Computed values

At the HSE06 level, Sc$_{2}$AuCu (space group Fm-3m) shows a minimum optical phonon frequency ω$_{min}$ at the Γ point (imaginary modes negative) of 57.80 1/cm.

At the MACE-MPA-0 (machine-learned potential) level, Zr$_{3}$Ni (space group P4/mmm) shows an elastic tensor component C$_{44}$ of 46.10 GPa, a Poisson's ratio (Voigt–Reuss–Hill average) of 0.355, a polycrystalline longitudinal elastic wave velocity v$_{l}$ of 4.699 km s⁻¹, a transverse sound velocity v$_{t}$ of the polycrystalline aggregate of 2.225 km s⁻¹ and a Debye temperature from elastic wave velocities of 275.4 K.

According to rigid-ion Morse (force field), BaZnO$_{2}$ (space group P3$_{1}$21) ([0001] axis strained uniaxially by -1.2%) has a V/N of 17.0 Å^3/atom. Measurements on unstrained BaZnO2 (P3121) find a volume of 17.00 Å³/atom (diffraction).

At the EAM (force field) level, W2AuPd3 (space group Pmm2) (+2.4% uniaxial strain along [001]) shows a minimum optical phonon frequency ω$_{min}$ at the Γ point (imaginary modes negative) of 27.97 1/cm.

At the EV93 level, LaAgO$_{2}$ (space group P6$_{3}$/mmc) shows a mean electronic dielectric constant ε$_{∞}$ of 4.487, a polarization-averaged long-wavelength refractive index of 2.118 and a n$_{e}$ − n$_{o}$ of -0.048.

At the HSE06 level, AlSb (space group P6$_{3}$/mmc) (biaxial ε$_{∥}$ = +1%, (0001) plane) shows a V/N of 23.4 Å^3/atom. Experimentally, unstrained AlSb (F-43m) has a volume of 28.86 Å³/atom (diffraction).

According to PBEsol, LaCuO3 (space group Ama2) has a bulk modulus B$_{0}$ of 125 GPa.

According to HSE06, RuPt$_{2}$Cd (space group P4/mmm) has a density of states within about 0.2 eV of the Fermi energy of 0.497 states/eV per atom and an average v$_{F}$ of 5.782 10⁵ m/s.